compound & symmetry & system & measured & functional & remark & result \\
\hline
In$_{3}$Ba$_{2}$Ge & R-3m, #166 & - & - & PBEsol & - & second-order elastic constant C$_{33}$ 69.99 GPa; second-order elastic constant C$_{44}$ 27.60 GPa; VRH Poisson's ratio 0.230; aggregate compressional wave velocity V$_{P}$ 3.388 km s⁻¹; aggregate shear-wave velocity V$_{S}$ 2.007 km s⁻¹; θ$_{D}$ from the mean sound velocity 217.6 K \\
CSe2 & Cmce & at 1.5 GPa & - & HSE06+D3 & - & theoretical band gap 2.6 eV \\
ordered Ba$_{0.5}$Sr$_{0.5}$PdP & P-3m1, #164 & - & - & r2SCAN & - & formation energy from the elements -1.1 eV atom⁻¹ \\
Bi$_{2}$Ca & Cmcm, #63 & - & volume 30.82 Å³/atom (diffraction) & r2SCAN & - & volume 31 Å3/atom \\
Ru$_{2}$Mo & I4/mmm, #139 & - & - & PET-OMat-S (machine-learned potential) & - & volume 14 Å3/atom \\
ordered Cs$_{0.5}$K$_{0.5}$NaSe & P4mm, #99 & with the lattice vectors of CsKNa$_{2}$S$_{2}$ & - & PBEsol+D3 & - & theoretical band gap 2.2 eV \\
Cs$_{6}$OS$_{2}$ & P-3m1, #164 & - & - & optPBE-vdW & - & VRH shear modulus G 6.95 GPa; Young's modulus (Voigt–Reuss–Hill average) 18.49 GPa; second-order elastic constant C$_{11}$ 30.16 GPa; second-order elastic constant C$_{12}$ 9.93 GPa; second-order elastic constant C$_{13}$ 13.62 GPa; second-order elastic constant C$_{33}$ 27.72 GPa \\
Au$_{2}$VNb$_{2}$ & Fmmm, #69 & - & - & HSE06 & - & volume 17 Å3/atom \\
A15 Ta3Au & Pm-3n & -0.5% biaxial strain in the (001) plane & unstrained Ta3Au (Pm-3n): volume 17.78 Å³/atom (diffraction) & EAM (force field) & - & volume 19 Å3/atom \\
Ga$_{2}$ScZr$_{6}$N$_{3}$ & C2/m, #12 & - & - & r2SCAN & without LO-TO splitting & highest Γ-point phonon frequency 520 cm⁻¹ \\
Ti6ZnSn2 & P-62m & - & - & r²SCAN+SOC & - & formation energy from the elements -0.3 eV atom⁻¹ \\
ZnAgPd$_{2}$ & Fm-3m, #225 & external pressure of 8 GPa & - & r2SCAN & without LO-TO splitting & highest Γ-point phonon frequency 217 cm⁻¹ \\
ZnLa$_{2}$Ca & P4/mmm, #123 & - & - & PBEsol & - & second-order elastic constant C$_{13}$ 20.90 GPa; second-order elastic constant C$_{33}$ 26.21 GPa; second-order elastic constant C$_{44}$ 24.70 GPa; VRH Poisson's ratio 0.252; aggregate compressional wave velocity V$_{P}$ 3.117 km s⁻¹; aggregate shear-wave velocity V$_{S}$ 1.795 km s⁻¹ \\
Ag$_{2}$SiSe$_{3}$ & P2$_{1}$/c, #14 & uniaxial [010] strain of -1.2% & - & PET-OMat-S (machine-learned potential) & without LO-TO splitting & highest Γ-point phonon frequency 439 cm⁻¹ \\
anti-Ruddlesden-Popper Ca$_{4}$Sb$_{2}$O & I4/mmm, #139 & - & volume 25.53 Å³/atom (diffraction) & PBEsol & - & volume 25 Å3/atom \\
Al$_{2}$GaP$_{2}$As & I-4m2, #119 & - & - & mTASK & - & theoretical band gap 2.7 eV \\
BaIrSiO6 & P312 & +2% uniaxial strain along [11-20] & - & r2SCAN & without LO-TO splitting & highest Γ-point phonon frequency 746 cm⁻¹ \\
Li$_{3}$SO$_{4}$F & P-43m, #215 & - & - & HSE03+SOC & - & volume 10 Å3/atom \\
AlZn$_{4}$Cu$_{2}$Si & P-6m2, #187 & - & - & SevenNet-l3i5 (machine-learned potential) & - & formation energy from the elements 0.0 eV atom⁻¹ \\
InCdPSe & R3m, #160 & - & - & MVS & - & direction-averaged hole mass m$_{h}$ (harmonic mean) 0.278 m0 \\
Z-phase TaCrN & P4/nmm & - & - & optB88-vdW & without LO-TO splitting & highest Γ-point phonon frequency 577 cm⁻¹ \\
YZnGa3 & I4mm & - & - & PBEsol & - & (ρλ)_ab 20.62 10⁻¹⁶ Ω m²; ρ$_{0λ}$ along c 47.33 10⁻¹⁶ Ω m²; VRH Poisson's ratio 0.437 \\
Ni$_{5}$Ta & P-62m, #189 & uniaxial [0001] strain of -1.5% & - & r2SCAN & - & lattice constant a 4.449 Å; lattice parameter c 3.997 Å; ρ 11.50 g/cm³; ⟨d$_{NN}$⟩ 2.474 Å; shortest Ni–neighbor distance in the first coordination shell 2.457 Å; longest Ni–X distance (X = first-shell neighbor) 2.767 Å \\
BiCu$_{2}$LaO$_{2}$S$_{2}$ & P4mm, #99 & with the lattice vectors of LaCu$_{2}$BiO$_{2}$Se$_{2}$ & - & MS-B86bl & - & theoretical lowest direct band-gap energy E$_{dir}$ 0.219 eV \\